When trigonal MgTiTeO6 [P312] is calculated with HSEsol (remark: without LO-TO splitting), the highest phonon wavenumber at q = 0 (without LO–TO splitting) is 725 cm⁻¹.

We ran GFN1-xTB (tight binding) on rhombohedral tungsten disulfide (strained +4.5% in shear between [1-100] and [11-20]) (remark: without LO-TO splitting) and found that its highest phonon wavenumber at q = 0 (without LO–TO splitting) is 445 cm⁻¹. When WS2 (P63/mmc) is measured, the highest zone-centre phonon is 438 cm⁻¹ (at 300 K, by infrared reflectance, on a pressed pellet).

We ran PET-OMat-S (machine-learned potential) on cubic Ni3Pb [Pm-3m] (keeping the Pt3Pb lattice) (remark: without LO-TO splitting) and found that its highest phonon wavenumber at q = 0 (without LO–TO splitting) is 100 cm⁻¹.

We ran r²SCAN on TaO [R-3m] (remark: without LO-TO splitting) and found that its highest phonon wavenumber at q = 0 (without LO–TO splitting) is 350 cm⁻¹.

When tetragonal V2SiO5 [I41/amd] (-4.5% uniaxial deformation along [001]) is calculated with PBEsol (remark: without LO-TO splitting), the highest phonon wavenumber at q = 0 (without LO–TO splitting) is 967 cm⁻¹.

We ran r2SCAN+D3(BJ) on sudovikovite (platinum diselenide) (+1% uniaxial deformation along [11-20]) (remark: without LO-TO splitting) and found that its highest phonon wavenumber at q = 0 (without LO–TO splitting) is 227 cm⁻¹.

When HfTa2Nb2 [C2/m] (on the lattice of TiTa2Nb2) is calculated with PET-OMAD-S (machine-learned potential) (remark: without LO-TO splitting), the highest phonon wavenumber at q = 0 (without LO–TO splitting) is 177 cm⁻¹.

We ran r²SCAN on monoclinic Be2Zn2SeTe3 [Cm] (remark: without LO-TO splitting) and found that its highest phonon wavenumber at q = 0 (without LO–TO splitting) is 486 cm⁻¹.

We ran PET-OMat-S (machine-learned potential) on tetragonal MgHg2MnTe4 [P-4m2] (remark: not the ground state; without LO-TO splitting) and found that its highest phonon wavenumber at q = 0 (without LO–TO splitting) is 252 cm⁻¹.

We ran r²SCAN on hexagonal Ca2Cu2PAs [P-6m2] (-0.8% uniaxial deformation along [1-100]) (remark: without LO-TO splitting) and found that its highest phonon wavenumber at q = 0 (without LO–TO splitting) is 278 cm⁻¹.

We ran r2SCAN+rVV10 on ZrWSe2Te2 [P-6m2] (remark: without LO-TO splitting) and found that its highest phonon wavenumber at q = 0 (without LO–TO splitting) is 289 cm⁻¹.

We ran r²SCAN on rhombohedral RbLi2YCl6 [R-3] (strained +3.6% in shear between [0001] and [1-100]) (remark: without LO-TO splitting) and found that its highest phonon wavenumber at q = 0 (without LO–TO splitting) is 320 cm⁻¹.